- orthorhombic LuGe₂ (Cmmm), -1% biaxial strain in the (100) plane: r2SCAN meta-GGA a 3.898 angstrom, unit cell dimension b 15.59 angstrom, unit cell dimension c 3.904 angstrom, mass density 8.967 g/cm^3, average nearest-neighbor distance 2.728 angstrom, shortest Ge–X distance (X in the first shell) 2.526 angstrom
- trigonal LuTiSeO₆ (P312): DFT (PBE) formation energy from the elements -2.21 eV/atom
- CaMnGeO5 (C2/c): PBE+U net magnetization 0.38 μ_B/atom
- PbFCl-type lanthanum oxide chloride, +3% biaxial strain in the (001) plane: DFT (PBEsol) calculated smallest direct gap 4.185 eV
- CuF₂ (copper difluoride), 2D form, +1.2% biaxial strain in its plane: HSEsol ionisation energy 9.86 eV
- rhombohedral CoNiCu₄ (R3̄m): MACE-MPA-0 (machine-learned potential) (remark: without LO-TO splitting) ω_max(Γ) 235 1/cm
- hexagonal RuPt (P6̄m2), at 8 GPa: SevenNet-0 (machine-learned potential) atomic volume 14.5 Å³ per atom
- ReO3-type aluminium trifluoride, -1% biaxial strain in the (001) plane: DFT (PBEsol) atomic volume 11.5 Å³ per atom; vs expt.: unstrained AlF3 (R-3c): volume = 10.90 Å³/atom (diffraction)